trigonal Ge6S5Se [#164] by PET-OMAD-S (machine-learned potential) -> lowest optical phonon at the zone centre (negative if imaginary) -86.93 cm⁻¹
hexagonal Na6PBi [#187] by PET-OMAD-S (machine-learned potential) -> volume 27 Å³ per atom
SrAl2TiO6 [P4/mmm], on the lattice of SrAl2ZrO6 by HSE03 -> calculated band gap 1.0 eV
trigonal RbAu3PI [#156], shear strain of +1.5% between the [11-20] and [0001] directions by PBEsol (remark: doubtful: the gap is so narrow that the bands may be crossed or inverted) -> calculated band gap 0.1 eV
MgCu4Sn [F-43m], +2% uniaxial strain along [110] by r2SCAN -> density 7.640 g/cm³, mean distance to the nearest neighbour 2.598 Å, shortest distance from Sn to its first shell of neighbours 2.875 Å, longest distance from Sn to its first shell of neighbours 3.053 Å, mean transverse strain -0.474 %
tetragonal TaVSe5 [#107] by MACE-MPA-0 (machine-learned potential) -> volume 37 Å³ per atom
monoclinic B2NP [#8] by HSE06@PBE -> calculated band gap 1.6 eV
rhombohedral Sc2InAlO6 [#146], R3 configuration, 54% heteroatomic pairs by SCAN -> calculated band gap 4.0 eV
tetragonal Hf2ZrTiO8 [#111], (001) biaxial strain, ε = -4.5% by PBE (remark: doubtful) -> hole mass (harmonic mean over directions) 2.598 m_e, energy relative to the unstrained cell 65.89 meV/atom
Heusler MnRh2Ge [#225] by AM05 -> magnetic moment 1.2 μB per atom; vs observed: saturation moment per atom 1.155 μB (saturation magnetisation)
orthorhombic GaAlNP [#25] by PET-MAD-S 1.6 (machine-learned potential) -> formation energy -0.6 eV per atom
orthorhombic ordered TiSi0.5Ge0.5 [#47], 20 GPa by PBEsol -> lattice constant a 3.525 Å, lattice constant b 3.694 Å, lattice constant c 4.039 Å, density 6.201 g/cm³, mean distance to the nearest neighbour 2.553 Å, shortest distance from Ti to its first shell of neighbours 2.553 Å
Ga2NCl [P3m1] by rVV10 -> formation energy -0.4 eV per atom
trigonal MgZn2Te3 [#156], (11-20) biaxial strain, ε = -0.8% by LDA -> calculated band gap 1.2 eV
gold (Au) by revPBE -> elastic constant C44 25.24 GPa; vs observed: C44 42 GPa (fcc, 298 K)
pyrargyrite (silver thioantimonite), (0001) biaxial strain, ε = +1.2% by HSE06@PBE -> calculated smallest direct gap 1.664 eV
zirconium(IV) sulfide (ZrS2), 2D sheet by HSE06 -> calculated smallest direct gap 2.622 eV
ordered InSe0.5S0.5, 2D sheet by PBE -> electron effective mass 0.21 electron masses
trigonal InGa2Al3P6 [#157] by r2SCAN -> hole mass (harmonic mean over directions) 0.335 m_e, shear modulus (Hill average) 48.92 GPa, Young's modulus (Hill average) 123.3 GPa, elastic constant C11 157.5 GPa, elastic constant C12 57.60 GPa
Mg3CdSnSiO8 [R3m] by MACE-MPA-0 (machine-learned potential) -> elastic constant C44 58.97 GPa, Poisson's ratio (Hill average) 0.316, longitudinal speed of sound in a polycrystal 7.007 km/s, transverse speed of sound in a polycrystal 3.632 km/s, elastic Debye temperature 536.9 K
FeNi2TeO6 [R3], +1% biaxial strain in the (0001) plane by PET-OMat-S (machine-learned potential) (remark: not the ground state) -> energy relative to the unstrained cell 2.115 meV/atom, mean in-plane stress, positive in tension 3.018 GPa
orthorhombic HfZr2Nb2C2N3 [#44], uniaxial strain ε = +2.4% along [100] by PBEsol -> density of states within about 0.2 eV of the Fermi level 0.329 states/eV per atom, energy relative to the unstrained cell 8.341 meV/atom, uniaxial stress, positive in tension 9.821 GPa
trigonal Ag2BiGaO4 [#164] by MACE-MPA-0 (machine-learned potential) -> elastic constant C44 15.00 GPa, Poisson's ratio (Hill average) 0.391, longitudinal speed of sound in a polycrystal 4.113 km/s, transverse speed of sound in a polycrystal 1.738 km/s, elastic Debye temperature 234.7 K
ZnTe [F-43m], +1.6% biaxial strain in the (001) plane by bond-order (force field) -> energy relative to the unstrained cell 2.719 meV/atom, mean in-plane stress, positive in tension 0.956 GPa
orthorhombic InCuO [#39], uniaxial strain ε = -1.5% along [100] by PBEsol -> longest distance from In to its first shell of neighbours 2.545 Å, mean transverse strain 0.906 %
cubic Pb2HfNbO6 [#225] by MACE-MPA-0 (machine-learned potential) -> longitudinal speed of sound in a polycrystal 5.048 km/s, transverse speed of sound in a polycrystal 2.414 km/s, elastic Debye temperature 334.4 K
orthorhombic CuGaPCl [#24] by GLLB-SC -> hole mass (harmonic mean over directions) 0.553 m_e
monoclinic AuAlSb4O12 [#10] by PET-MAD-S 1.6 (machine-learned potential) -> volume 12 Å³ per atom
MgCdTe2 [P-4m2], -2.4% uniaxial strain along [001], other dimensions held by PET-OMat-S (machine-learned potential) (remark: without LO-TO splitting) -> highest zone-center phonon 251 cm⁻¹
rhombohedral HfTa2MoC4 [#160] by LDA -> density of states within about 0.2 eV of the Fermi level 0.308 states/eV per atom
GeSe, sheet, -0.5% biaxial strain in its plane by PBE -> energy relative to the unstrained cell 0.564 meV/atom, mean in-plane stress, positive in tension -0.215 N/m
tetragonal Pb2AlTaO6 [#123] by PBE (remark: doubtful) -> electron effective mass 0.43 electron masses